DFT results

At the r2SCAN+D3(BJ) level, Pt$_{2}$HfS$_{3}$Se$_{3}$ (P3m1, No. 156) shows a mean electron mass of 0.42 electron masses.
At the DFT-PBEsol level, Zr$_{2}$N$_{2}$Se (P6$_{3}$/mmc, No. 194) (8 GPa) (remark: without LO-TO splitting) shows a top optical phonon of 646 cm⁻¹.
According to LDA+U, VO2 (Fm-3m) has a net moment of 0.34 μB per atom.
According to LDA+U, EuSc2O4I (P4/mmm) has a largest spin moment on one atom of 5.955 μB.
According to r2SCAN+rVV10, Hg$_{3}$STe$_{2}$ (Imm2, No. 44) has a volume of 31.4 Å³ per atom.
At the PET-OMAD-S (machine-learned potential) level, Al$_{3}$Cu$_{3}$NbW (P4mm, No. 99) (remark: without LO-TO splitting) shows a top optical phonon of 364 cm⁻¹.
According to DFT-r2SCAN, GaScCO (R$\bar{3}$m, No. 166) has a volume of 11.9 Å³ per atom.
According to r2SCAN+rVV10, GaMoY (P4/nmm, No. 129) has a volume of 20.0 Å³ per atom.
In the lab, MgSb2O6 (bystromite (tetragonal), P42/mnm) shows a formation enthalpy of -1743 kJ/mol (powder, 298.15 K, high-temperature oxide melt solution calorimetry). At the RPA@r2SCAN level, MgSb$_{2}$O$_{6}$ (C2/m, No. 12) shows an energy of formation of -1.77 eV per atom.
At the sX-LDA level, cubic antiperovskite Ca$_{3}$NBi shows a calculated band gap of 0.73 eV.
In the lab, GaAs0.6Sb0.4 (alloy, F-43m) shows a band gap of 0.95 eV (298 K, E0 transition; flash-evaporated films and bulk samples, optical measurement). According to DFT-HSE06, ordered GaAs$_{0.6}$Sb$_{0.4}$ (R3m, No. 160) has a calculated band gap of 0.22 eV.
At the DFT-PBEsol level, InIr$_{2}$Y$_{2}$ (Immm, No. 71) (+3% isotropic strain within the (100) plane) (remark: without LO-TO splitting) shows a top optical phonon of 191 cm⁻¹.